t-tellurium by PET-OMat-S (machine-learned potential) -> V/N 35.2 Å3/atom; vs expt.: volume 34.00 Å³/atom (diffraction)
monoclinic ordered Si1.5Ge0.5C (Cm, No. 8) by r2SCAN meta-GGA -> V/N 13.2 Å3/atom
rhombohedral CNNbZr (R3m, No. 160) by SevenNet-0 (machine-learned potential) -> V/N 11.9 Å3/atom
orthorhombic ordered PbHf0.5Ti0.5S3 (Pmm2, No. 25) by CHGNet 0.3.0 (machine-learned potential) (remark: doubtful: it relaxed to a cell whose proportions differ from the given one's by over 8%) -> V/N 24.8 Å3/atom
tetragonal SiO2 (silicon(IV) oxide) (I41/amd, No. 141) by MACE-MPA-0+D3(BJ) (machine-learned potential) -> V/N 8.8 Å3/atom; vs expt.: SiO2 (P3221): volume 12.56 Å³/atom (diffraction)
tetragonal WGe2 (tungsten digermanide) (I4/mmm, No. 139), (100)-plane biaxial strain: +1% by DFT (PBEsol) -> V/N 15.1 Å3/atom
orthorhombic BiKO6Ru2 (Imm2, No. 44), uniaxial strain ∥ [001]: -1.5% by r2SCAN meta-GGA -> V/N 12.1 Å3/atom
trigonal CuGaInLiO4 (P3m1, No. 156) by SevenNet-0 (machine-learned potential) -> V/N 12.7 Å3/atom